Calculated properties

PBE+U run on P2V2O7 [#14] finished: cell volume per atom = 11.6 Å³ per atom
MACE-MPA-0 (machine-learned potential) run on hafnium zirconium niobium nitride (HfZr2NbN4) [#160], uniaxial strain ∥ [0001]: +1.5% finished: cell volume per atom = 11.8 Å³ per atom
SevenNet-0 (machine-learned potential) run on hafnium tantalum carbide (HfTaC2) [#10] finished: cell volume per atom = 11.8 Å³ per atom
SevenNet-0 (machine-learned potential) run on ordered Hf0.5Ti0.5O2 [#14] finished: cell volume per atom = 11.7 Å³ per atom
PBE+U run on CuCo7V4O16 [Pmm2] finished: cell volume per atom = 10.9 Å³ per atom
GGA-PBEsol run on rutile FeF2, uniaxial strain ∥ [001]: +1% finished: cell volume per atom = 12.0 Å³ per atom; vs measured: unstrained FeF2 (P42/mnm): volume 12.16 Å³/atom (diffraction)
MACE-MPA-0 (machine-learned potential) run on tetragonal La2CoO4 [I4/mmm], -2% biaxial strain in the (110) plane finished: cell volume per atom = 13.5 Å³ per atom; vs measured: unstrained La2CoO4 (Cmce): volume 13.50 Å³/atom (diffraction)
GGA-PBE run on Cr6SiAs [Pm-3] (remark: doubtful) finished: cell volume per atom = 11.7 Å³ per atom
GGA-PBEsol run on gallium lutetium oxide (GaLuO3) [#146] (remark: doubtful) finished: cell volume per atom = 11.9 Å³ per atom
LDA run on GaInAsSb [#12] finished: cell volume per atom = 22.1 Å³ per atom
SevenNet-l3i5 (machine-learned potential) run on CsLaZr2O6 [Amm2] finished: cell volume per atom = 15.2 Å³ per atom
GGA-PBE run on AuAgGa2 [Fm-3m], at 3 GPa finished: cell volume per atom = 17.4 Å³ per atom
PET-MAD-S 1.6 (machine-learned potential) run on Ba4SrZr5O15 [Cmmm], +1.5% biaxial strain in the (001) plane finished: cell volume per atom = 15.1 Å³ per atom
Tersoff (force field) run on wurtzite GaN [P63mc], +2% biaxial strain in the (0001) plane finished: cell volume per atom = 11.7 Å³ per atom; vs measured: unstrained GaN (P63mc): volume 11.52 Å³/atom (diffraction)
GGA-PBEsol run on lanthanum phosphide (LaP5) [#11], biaxial ε∥ = -1.5%, (001) plane (remark: doubtful: this method may have relaxed the cell to another structure than the given one) finished: cell volume per atom = 19.3 Å³ per atom
GGA-PBEsol run on lutetium tantalum selenide (LuTaSe4) [#115] finished: cell volume per atom = 23.1 Å³ per atom
r²SCAN run on strontium copper indium oxide (Sr2Cu3InO7) [#47], at 4 GPa finished: cell volume per atom = 11.9 Å³ per atom
EAM (force field) run on 2H-Ag, initially HCP finished: cell volume per atom = 17.2 Å³ per atom; vs measured: volume 17.81 Å³/atom (diffraction)
rVV10 run on tungsten molybdenum telluride (W2MoTe6) [#156] finished: cell volume per atom = 26.7 Å³ per atom
GGA-PBE run on lanthanum bismuth gallium oxide (LaBiGa2O6) [#164] finished: cell volume per atom = 14.2 Å³ per atom
LDA run on magnesium oxide (MgO) [#186] finished: cell volume per atom = 11.7 Å³ per atom; vs measured: MgO (Fm-3m): volume 9.35 Å³/atom (300 K, diffraction)
GGA-PBE run on lithium silver fluoride (Li4AgF5) [#139] finished: cell volume per atom = 11.1 Å³ per atom
SevenNet-0 (machine-learned potential) run on intermetallic AgCuAl2 [#187], biaxial ε∥ = +3%, (10-10) plane finished: cell volume per atom = 15.8 Å³ per atom
revPBE run on Hg3S2Se [#44] finished: cell volume per atom = 29.2 Å³ per atom